DFT results

According to PBE, the H–Si(O)–O–Si–NH2 dimer has an energy cost of strain and steric crowding of 0.63 eV per dimer and an ionisation potential of 4.67 eV.
Measurements on YC2 (I4/mmm) find a formation enthalpy of -105 kJ/mol, or -0.3628 eV/atom (298 K, solid-state galvanic cell). According to PBE, tetragonal yttrium dicarbide has a ΔHf of -0.21 eV per atom.
At the r2SCAN level, trigonal Mg4Ni8Ga3Sb2 (#164) (without spin polarization) shows an atomic volume of 15.1 Å3/atom.
According to r2SCAN, tetragonal ThIrGa3 (#107) has a calculated bandgap energy of 0.00 eV.
At the HSE06 with charge correction, with the valence edge from PBE+U shifted to HSE06 level, Ba in 4 nm of Ga23In13N36 shows an energy level above the valence-band maximum (VBM) of 1.032 eV.
At the r2SCAN level, tetragonal Sm2O2Te (#139) (remark: 4f moments left out) shows a total magnetic moment per atom of 0.00 μB per atom.
In the lab, BaCN2 (phase not stated) shows a formation enthalpy of -63.8 kcal/mol (298 K). At the r2SCAN+rVV10 level, BaCN2 (I4/mcm) shows a ΔHf of -0.99 eV per atom.
According to HSE06+D3, tetragonal LiTcO2F4 (#113) has a ΔHf of -2.05 eV per atom.
At the HSE06 level, orthorhombic cadmium orthosilicate (#70) shows a calculated direct band gap of 3.32 eV.
According to r2SCAN, monoclinic MoIrCu (#10) has a ΔHf of -0.11 eV per atom.
At the r2SCAN+rVV10 level, LiLaTe2 (I41/amd) shows a mass per unit volume of 5.18 g/cc, an E_compound − E_competing phases of 49 meV/atom and a cohesive energy of the solid of 4.27 eV per atom.
According to r2SCAN, orthorhombic ScMg2 (#63) has a mass per unit volume of 2.22 g/cc, an E_compound − E_competing phases of 74 meV/atom, a cohesive energy of the solid of 2.44 eV per atom and a DOS at EF of 0.72 per eV per atom.
At the r2SCAN level, a (1 1 2)-oriented tetragonal La2ON surface (#141) shows a surface energy σ of 1.18 J/m².
According to Quantum ESPRESSO (PBE), a 10 µm wurtzite AlGaN2 layer with a doping concentration of 2×10¹⁶ cm⁻³ has a BV of 1300 V, a peak electric field at breakdown of 3.28 MV/cm, a log10 of the tunneling current density at breakdown of -4.00 A/cm² and an e⁻ drift velocity at breakdown of 0.958 10⁷ cm/s.
At the r2SCAN level, Nb on W's site in BiCuW2O8 (C2/c) shows a room-temperature linewidth of the acceptor emission band of 0.51 eV and a Huang-Rhys factor of the defect of 13.0.
At the PBE level, tetragonal CsLaOs4P4 (#123) shows a mass per unit volume of 9.20 g/cc, an E_compound − E_competing phases of -1 meV/atom, a cohesive energy of the solid of 5.84 eV per atom and a DOS at EF of 0.41 per eV per atom.
At the r2SCAN level, tetragonal K3W2Mo4As6 (#139) shows a total magnetic moment per atom of 0.00 μB per atom.
According to our DFT code (PBEsol), Si: silicon with 3 N added and 1 Si removed, in charge state +1, structure 5424ac has an E − E_initial of -0.33 eV.
According to GLLB-SC, HfSiO4 (I41/amd) has a calculated difference between the direct and fundamental band gaps (GLLB-SC) of 0.24 eV.
Experimentally, Cs2LiAl3F12 (R-3m) has a volume of 13.71 Å³/atom (diffraction). At the r2SCAN level, Cs2LiAl3F12 (R-3m) shows an atomic volume of 13.6 Å3/atom.
At the r2SCAN level, a (1 1 0)-oriented B2 ScRh surface shows a WF of 3.99 eV.
At the PBE level, hexagonal Th7Ni3 (#186) shows a total magnetic moment per atom of 0.00 μB per atom.
At the r2SCAN level, tetragonal KIr2B2H (#123) shows a mass per unit volume of 8.07 g/cc, an E_compound − E_competing phases of -89 meV/atom, a cohesive energy of the solid of 5.33 eV per atom and a DOS at EF of 0.08 per eV per atom.
At the r2SCAN level, orthorhombic LaPd2Al (#62) shows an atomic volume of 20.1 Å3/atom.